monoclinic CaAl2O4 [P21/m] by r²SCAN → shear modulus 83 GPa, Young's modulus 212 GPa
ZnGaPS [Pmm2] by HSE06 → theoretical least direct gap 1.85 eV, theoretical band gap with spin-orbit coupling 1.73 eV
rhombohedral ordered Mg0.8Hg0.2S [R3m] by r²SCAN → formation energy -1.4 eV per atom
monoclinic BiBO3 [P21/c] by G0W0 with spin-orbit coupling → theoretical band gap 4.6 eV
Ta3S2 [I4/mmm] by r2SCAN+rVV10 → formation energy -0.8 eV per atom
Zr3NiO [Cmcm], (001) surface, no spin by PBEsol → work function 3.2 eV
cubic YMn7O12 [Im-3] by r2SCAN+U → net magnetic moment 1.4 μB per atom
Sc2Pt [Pnma], (210) surface by r²SCAN → work function 3.7 eV
pyrochlore Lu2V2O7 [Fd-3m], transition: Curie by HSE06 fit to orders → mean-field Curie temperature by the fit to orders in HSE06 55 K, Curie-Weiss temperature by the fit to orders in HSE06 55 K, magnon bandwidth by the fit to orders in HSE06 38 meV, spin-wave stiffness by the fit to orders in HSE06 57 meV Å² [experiment: Curie-Weiss temperature 97.4 K (from the high-temperature magnetic susceptibility, on a powder)]
orthorhombic LuGa [Cmcm] by r²SCAN (remark: the magnetic order is undecided) → net magnetic moment 0.1 μB per atom
monoclinic SbAs3Te6 [P21/m] by diffusion Monte Carlo on cohesion (with LDA's fixed nodes, against r2SCAN+rVV10) → correction by diffusion Monte Carlo to the cohesive energy -0.20 eV per atom
monoclinic Li4BeF6 [Cc] by r²SCAN → net magnetic moment 0.0 μB per atom
orthorhombic TiMo [Cmmm] by r²SCAN → shear modulus 42 GPa, Young's modulus 117 GPa
β-Ti3Au(321) by PBEsol → work function 3.7 eV
trigonal TiNb3Al2C2 [P3m1] by r²SCAN → formation energy -0.7 eV per atom
triclinic CaNbO4(011) [P-1] by r²SCAN (remark: may be polar) → surface energy 0.9 J/m²
Zn3BeTe4 [P-43m] by r²SCAN → formation energy -0.5 eV per atom
orthorhombic Fe2SiO4 [Pnma], u: 5.0, double counting: following, bands: pbesol, kelvin: 600 by PBEsol+DMFT at 600 K with U = 5 eV, paramagnetic → paramagnet's gap by DMFT 2.5 eV, paramagnet's largest lasting local moment along one axis by DMFT 3.85 μB, largest instantaneous local moment along one axis by DMFT 3.87 μB
monoclinic SrAg2MnV2O8 [C2/c] by HSE06 → largest atomic moment 4.21 μB, magnetisation 0.30 T
monoclinic Ni5Sb2 [C2/m] by r²SCAN → shear modulus 57 GPa, Young's modulus 154 GPa
rhombohedral Li2MnV3O8 [R3] by HSE06 → largest atomic moment 4.01 μB, magnetisation 0.00 T, lead of parallel spins over the best other order -3 meV per magnetic atom
orthorhombic CaCo2Ni3 [Cmmm] by r²SCAN → bulk modulus 130 GPa
monoclinic Sr2Cu(SeO3)2Cl2 [P21/c] by HSE06 → theoretical least direct gap 3.70 eV
tetragonal K2NiH5 [P4/mmm] by r²SCAN → density 1.92 g/cm³, energy above competing phases 6 meV/atom, cohesive energy 2.52 eV/atom
tetragonal Pd5InAs [P4/mmm] by r²SCAN → formation energy -0.5 eV per atom
orthorhombic FeAl2O4 [Imma] by r2SCAN+U → bulk modulus 215 GPa [experiment: FeAl2O4 (hercinite, Fd-3m): bulk modulus 210.3 GPa (adiabatic)]
orthorhombic Ta3GaN [Cmcm] by r²SCAN → bulk modulus 247 GPa
cubic Sc4PdZn3(100) [Im-3m] by r²SCAN → surface energy 1.6 J/m²
Mn3Si [Fm-3m] by r²SCAN → largest atomic moment 3.08 μB, magnetisation 0.259 T, size of the spin polarisation at Fermi level 100 %, lead of parallel spins over the best other order -124 meV per magnetic atom [experiment: ordered moment 2 μB (Heusler type, for Mn, Mn I site, approximate)]
rhombohedral Fe6Zn(10-14) [R-3m] by r²SCAN → work function 4.2 eV
monoclinic CaW3O9(102) [P21/m] by r²SCAN → work function 4.0 eV
Hf7ZrO16 [P-1] by r²SCAN → formation energy -3.8 eV per atom